We ran PBE on BaCrSb2 in I4/mmm (+1.2% uniaxial strain along [100]) and found that its mean atomic volume is 30.4 Å3/atom.
We ran PBE on Ca5Fe2Sb6 in Pbam and found that its mean atomic volume is 28.8 Å3/atom.
We ran PBEsol on ordered PtGe0.5Si0.5 in Pmma (-1% biaxial strain in the (001) plane) and found that its mean atomic volume is 14.8 Å3/atom.
We ran PBE on CuGaSn2O6 in R3 and found that its mean atomic volume is 11.9 Å3/atom.
When ordered In0.25Al0.75P in Pm (at 1 GPa) is calculated with PBEsol, the mean atomic volume is 21.3 Å3/atom.
When rhombohedral BaTiO3 in R3m (+3% uniaxial strain along [0001]) is calculated with PBEsol, the mean atomic volume is 13.1 Å3/atom. Measurements on unstrained BaTiO3 (R3m) find a volume of 12.83 Å³/atom (diffraction).
We ran GFN1-xTB (tight binding) on α-Sn and found that its mean atomic volume is 34.4 Å3/atom. Experimentally, it has a volume of 34.19 Å³/atom (diffraction).
When CrVO4 in Imma is calculated with PBE, the mean atomic volume is 11.3 Å3/atom. As measured, CrVO4 (Cmcm) has a volume of 11.38 Å³/atom (diffraction).
We ran PET-OMAD-S (machine-learned potential) on Ag3Bi in Pm-3m and found that its mean atomic volume is 19.6 Å3/atom.
We ran PET-OMat-S (machine-learned potential) on sulvanite-type Cu3NbS4 and found that its mean atomic volume is 21.0 Å3/atom. In the lab, it shows a volume of 20.80 Å³/atom (294 K, diffraction).
We ran r²SCAN+D3(BJ) on Hf2SnSe4Te2 in P3m1 and found that its mean atomic volume is 27.2 Å3/atom.
When Co6Pd in C2/m is calculated with PET-OMat-S (machine-learned potential), the mean atomic volume is 11.6 Å3/atom.
We ran GFN1-xTB (tight binding) on rock-salt InP in Fm-3m and found that its mean atomic volume is 20.1 Å3/atom. Experimentally, InP (F-43m) has a volume of 25.41 Å³/atom (diffraction).
When NbP in I41md (+1% biaxial strain in the (001) plane) is calculated with r2SCAN, the mean atomic volume is 16.1 Å3/atom.
We ran r²SCAN+rVV10 on InGaSe2 in P-6m2 and found that its mean atomic volume is 27.0 Å3/atom.
We ran MACE-MPA-0 (machine-learned potential) on Al2TaNbS8 in C2 and found that its mean atomic volume is 27.9 Å3/atom.
When AuGa3 in Amm2 is calculated with PBEsol, the mean atomic volume is 17.6 Å3/atom.
When ordered Hf0.5Zr0.5C in R-3m (-1% biaxial strain in the (0001) plane) is calculated with PET-OMAD-S (machine-learned potential), the mean atomic volume is 12.3 Å3/atom.
When NbW2Mo3 in Cmm2 (-1.5% biaxial strain in the (010) plane) is calculated with PET-MAD-S 1.6 (machine-learned potential), the mean atomic volume is 15.9 Å3/atom.
We ran CHGNet 0.3.0+D3(BJ) (machine-learned potential) on Li4TaCo3O8 in R-3m (-1.5% uniaxial strain along [0001]) and found that its mean atomic volume is 9.0 Å3/atom.
We ran MACE-MPA-0+D3(BJ) (machine-learned potential) on Al6PAs3Sb2 in Pmm2 (-2.4% uniaxial strain along [010]) and found that its mean atomic volume is 23.9 Å3/atom.
We ran EAM (force field) on Fe12Pt3Pd in I4/mmm (-1% uniaxial strain along [001]) and found that its mean atomic volume is 12.1 Å3/atom.
We ran PBEsol on InGa2P2As in Cm and found that its mean atomic volume is 22.6 Å3/atom.
We ran PET-OMat-S (machine-learned potential) on ordered CdS0.5Se0.5 in P-4m2 (+3% biaxial strain in the (001) plane) and found that its mean atomic volume is 28.4 Å3/atom.
When Fe8Co5Pd3 in Cmm2 is calculated with EAM (force field) (remark: doubtful: it relaxed to a cell whose proportions differ from the given one's by over 8%), the mean atomic volume is 12.0 Å3/atom.
When CaHgBiF in P4/nmm is calculated with r2SCAN, the mean atomic volume is 23.2 Å3/atom.
We ran PBE on Cd6S3Se2Te in P3m1 (-1.5% biaxial strain in the (0001) plane) and found that its mean atomic volume is 28.2 Å3/atom.
When KYS2 in R-3m is calculated with PBE, the mean atomic volume is 26.2 Å3/atom. In the lab, it shows a volume of 25.54 Å³/atom (293 K, diffraction).
We ran SevenNet-0 (machine-learned potential) on CdZn2O3 in R3 (at 5 GPa) and found that its mean atomic volume is 13.3 Å3/atom.
When MgFeO2 in Pmmm is calculated with PET-OMat-S (machine-learned potential) (remark: doubtful: this method may have relaxed the cell to another structure than the given one), the mean atomic volume is 10.1 Å3/atom.
When WMoS3Se in Cm is calculated with GFN1-xTB (tight binding) (remark: doubtful: it relaxed to a cell whose proportions differ from the given one's by over 8%), the mean atomic volume is 17.5 Å3/atom.
We ran PBEsol on aktashite (Cu6Hg3As4S12) (+3% uniaxial strain along [0001]) and found that its mean atomic volume is 20.1 Å3/atom. In the lab, unstrained Cu6Hg3As4S12 (R3) shows a volume of 20.31 Å³/atom (diffraction).